Simulation summary

Cd$_{2}$Zn$_{2}$SeTe$_{3}$ (Fmm2, orthorhombic)
functional: PET-OMAD-S (machine-learned potential)
formation energy: -0.43 eV/atom

K$_{3}$TeO$_{3}$F$_{3}$ (R3, rhombohedral)
functional: SOGGA11-X
calculated band gap: 6.77 eV

Cu2MnGeS4 (I-42m)
functional: optB86b-vdW
largest spin moment on one atom: 4.167 μB
experimental value: Cu2MnGeS4 (Pmn21): ordered moment 4.3 μB (for Mn, neutron diffraction)

SrCaCuO$_{2}$F$_{2}$ (Cmcm, orthorhombic)
functional: r²SCAN
formation energy: -2.91 eV/atom

Co$_{4}$Ga$_{3}$Sn (R$\bar{3}$m, rhombohedral)
functional: r²SCAN
transverse speed of sound in a polycrystal: 2.725 km/s
elastic Debye temperature: 391.2 K

Cs2CaSnO4 (P-1), P-1 order
functional: HSE
density: 5.813 g/cm³
mean distance to the nearest neighbour: 2.358 Å
lattice constant a: 6.969 Å
lattice constant b: 7.863 Å
lattice constant c: 9.077 Å

Co$_{3}$Pt$_{8}$ (C2/m, monoclinic)
functional: SOGGA
net magnetic moment: 0.75 μB/atom

PbCdSnTe$_{3}$ (P3m1, trigonal)
functional: PET-OMat-S (machine-learned potential)
elastic constant C44: 15.03 GPa
Poisson's ratio (Hill average): 0.336
longitudinal speed of sound in a polycrystal: 2.771 km/s
transverse speed of sound in a polycrystal: 1.378 km/s
elastic Debye temperature: 144.5 K

C$_{4}$H$_{8}$N$_{3}$O$_{4}$P (P1, triclinic)
functional: HSE06+D3
calculated band gap: 4.62 eV

Pt3Cu3Al2 (Pmmm)
functional: PET-OMat-S (machine-learned potential)
bulk modulus: 177 GPa

GeBi$_{2}$Te$_{4}$ (R$\bar{3}$m, rhombohedral), -1.2% [11$\bar{2}$0] uniaxial strain
functional: HSE
calculated band gap: 1.05 eV
experimental value: unstrained GeBi2Te4 (R-3m): band gap 0.2 eV (0 K)

Mn$_{3}$Co$_{4}$Ga (P4/mmm, tetragonal)
functional: SOGGA
net magnetic moment: 1.51 μB/atom

C10H6N4O4 (Fmmm)
functional: r2SCAN+D3(BJ)
remark: doubtful
hole mass (harmonic mean over directions): 1.803 m_e

GaAlBi$_{2}$ (Pmm2, orthorhombic)
functional: r²SCAN
volume: 32.1 Å³/atom

Co$_{3}$Ir$_{2}$Si$_{5}$ (P4/mmm, tetragonal)
functional: LDA+SOC
density of states within about 0.2 eV of the Fermi level: 0.721 states/eV per atom
largest spin moment on one atom: 0.178 μB
largest orbital moment on one atom, in size: 0.005 μB

AgGaS2 (R-3m), +1.5% shear strain between [11-20] and [1-100]
functional: GGA-PBEsol
energy relative to the unstrained cell: 0.380 meV/atom
shear stress: 0.485 GPa

CaAg$_{2}$AlSe$_{4}$ (I222, orthorhombic)
functional: GGA-PBEsol
calculated band gap: 0.00 eV

C$_{5}$H$_{5}$NO$_{3}$ (Pnma, orthorhombic)
functional: mBJ
calculated smallest direct gap: 4.684 eV

GaAl$_{4}$P$_{4}$As (R3m, rhombohedral), +3.6% shear, axes [0001] and [11$\bar{2}$0]
functional: mBJ
calculated band gap: 2.03 eV

CuGe$_{2}$As$_{3}$ (Imm2, orthorhombic)
functional: r2SCAN+SOC
volume: 22.0 Å³/atom

Si$_{3}$Ge$_{6}$C (R3m, rhombohedral), +2% [0001] uniaxial strain
functional: LDA
calculated band gap: 0.00 eV

TlSiTe$_{3}$ (C2/m, monoclinic)
functional: rev-vdW-DF2
formation energy: -0.03 eV/atom

BaMn$_{2}$O$_{8}$ (P$\bar{3}$m1, trigonal)
functional: PET-OMat-S+D3(BJ) (machine-learned potential)
volume: 17.3 Å³/atom

Ba$_{2}$CrNbO$_{6}$ (Fm$\bar{3}$m, cubic), +1.6% [111] uniaxial strain
functional: GGA-PBEsol
remark: not the ground state; doubtful
hole mass (harmonic mean over directions): 2.793 m_e

MgPd$_{5}$Sn (P4/mmm, tetragonal)
functional: LAK
density of states within about 0.2 eV of the Fermi level: 0.401 states/eV per atom

FeCoPt (P6$_{3}$/mmc, hexagonal), at a pressure of 4.5 GPa
functional: mBEEF
density of states within about 0.2 eV of the Fermi level: 0.282 states/eV per atom
spin polarisation near the Fermi level: -2.73 %
largest spin moment on one atom: 3.035 μB

Cu$_{2}$CdSiTe$_{4}$ (Ama2, orthorhombic), +6.75% shear, axes [100] and [010]
functional: LAK
calculated smallest direct gap: 0.748 eV

Y$_{2}$PtZn (P4/mmm, tetragonal), fixed Y$_{2}$NiZn cell
functional: GGA-PBEsol
elastic constant C13: 81.99 GPa
elastic constant C33: 138.8 GPa
elastic constant C44: 52.09 GPa
Poisson's ratio (Hill average): 0.316
longitudinal speed of sound in a polycrystal: 4.306 km/s
transverse speed of sound in a polycrystal: 2.234 km/s

Cr$_{3}$NiP$_{4}$ (P$\bar{1}$, triclinic)
functional: MS-B86bl
remark: not the ground state
net magnetic moment: 0.43 μB/atom

Ba$_{2}$ScNbO$_{6}$ (Amm2, orthorhombic), biaxially strained by -4.5% in the (010) plane
functional: PET-OMat-S (machine-learned potential)
energy relative to the unstrained cell: 53.49 meV/atom
mean in-plane stress, positive in tension: -14.20 GPa

V$_{2}$CSb (P6$_{3}$/mmc, hexagonal), biaxially strained by +4.5% in the (0001) plane
functional: PBEsol+DMFT
largest lasting moment of a d shell in the paramagnet: 0.275 μB
largest instantaneous moment of a d shell: 1.849 μB
mass enhancement of the quasiparticles: 1.274

TiMoCo8Al2 (P3m1)
functional: SevenNet-l3i5 (machine-learned potential)
shear modulus (Hill average): 50.72 GPa
Young's modulus (Hill average): 139.7 GPa
elastic constant C11: 294.4 GPa
elastic constant C12: 150.6 GPa
elastic constant C13: 133.9 GPa
elastic constant C33: 280.4 GPa